Calculated properties

triclinic K6FeSi2O8 [No. 2] by PBE+U => net moment 0.2 μB per atom
cubic WCrO6 [No. 225], constrained to the WMoO6 lattice by PBE => net moment 0.0 μB per atom
ReSTe, 2D sheet, constrained to the NbSTe lattice by RPBE (remark: doubtful) => net moment 0.0 μB per atom
orthorhombic NdLaAl2Si2 [No. 44] by PBE => net moment 0.6 μB per atom
tetragonal RbCuMnS2 [No. 119], +1% isotropic strain within the (100) plane by PBEsol => net moment 0.0 μB per atom
tetragonal CuFePt3Ni3 [No. 115] by RPBE => net moment 0.8 μB per atom
Y2Ni3Ge3Si2 [Ibam] by PBE => net moment 0.0 μB per atom
L12 Ni3Mn [Pm-3m] by PW91 => net moment 1.2 μB per atom [experiment: saturation moment per atom = 1.02 μB (atomically ordered)]
rhombohedral NiZrO3 [No. 148] by PBEsol => net moment 0.0 μB per atom
tetragonal La2NiSiO6 [No. 123], at 3 GPa by PBEsol (remark: not the ground state) => net moment 0.0 μB per atom
monoclinic Cd2MnTe3 [No. 8], under uniaxial strain of +2% in the [010] direction by LDA => net moment 0.0 μB per atom
Mn6GaAl [Cmmm], +0.8% biaxial strain in the (001) plane by PBEsol => net moment 0.4 μB per atom
orthorhombic MnFeCo3Pd3 [No. 47] by PW91 => net moment 1.4 μB per atom
rhombohedral Co3Ag3Sn2 [No. 166] by LDA => net moment 0.3 μB per atom
tetragonal V2O2Se [No. 139] by r2SCAN => net moment 0.8 μB per atom
cubic TaTiSi [No. 216] by MS2 => net moment 0.8 μB per atom
cubic GdNiAg12 [No. 226] by PBE+U => net moment 0.5 μB per atom
monoclinic Mn2IrCo [No. 12], at 5 GPa by PBEsol (remark: not the ground state) => net moment 0.2 μB per atom
1T-chromium disulfide, under uniaxial strain of +1.2% in the [1-100] direction by LDA => net moment 0.7 μB per atom
rhombohedral NiSnI6 [No. 146] by LDA (VWN) => net moment 0.2 μB per atom
β-Mn2V2O7 [C2/m], -2.4% uniaxial strain along [010] by PBE => net moment 0.9 μB per atom
hexagonal Cd4FeGaO7 [No. 194] by r2SCAN => net moment 0.4 μB per atom
monoclinic CoPtNi2 [No. 10] by r2SCAN+rVV10 => net moment 1.0 μB per atom
hexagonal MnPtGa [No. 194], -2.4% (0001) biaxial strain, out-of-plane dimension fixed by LDA => net moment 1.0 μB per atom [experiment: unstrained MnPtGa (Ni2In type, P63/mmc): saturation moment per atom = 1.05 μB (powder, magnetometry)]